Crystal	Space group	Case	Method	Remark	Total magnetic moment per atom [μB per atom]	observed
Mg<sub>4</sub>CoCu<sub>3</sub>	No. 123	-	r2SCAN-L	-	0.1	-
CaCoAuSi<sub>2</sub>	No. 119	-	N12	-	0.2	-
Ir3PtNi2	P3m1	-	DFT-PBEsol	-	0.3	-
Mn<sub>2</sub>FeGe<sub>3</sub>	No. 65	-	DFT-r2SCAN	-	1.0	-
MnS<sub>2</sub>	No. 164	-	DFT (LDA)	-	0.8	-
CoPt3	Pm-3m	-	rVV10	-	0.8	saturation moment per atom = 0.7 μB
CoIrAl2	P4/mmm	1 + 1 superlattice	DFT-r2SCAN	-	0.1	-
Mn<sub>2</sub>FePb<sub>3</sub>	No. 65	-	DFT-HSE06	-	1.7	-
CsCl-type NdCd	-	-	r2SCAN+SOC	doubtful: differences from other cells or methods may come from unequal k-meshes, smearings or other settings	1.9	-
VCrPt<sub>2</sub>	No. 123	1:1 superlattice	PBEsol+SOC	-	0.2	-
Co4CuAg	P4/mmm	1 + 1 superlattice	AM05	-	1.0	-
FeCo<sub>4</sub>ZnGa<sub>2</sub>	No. 123	-	DFT (LDA)	-	0.6	-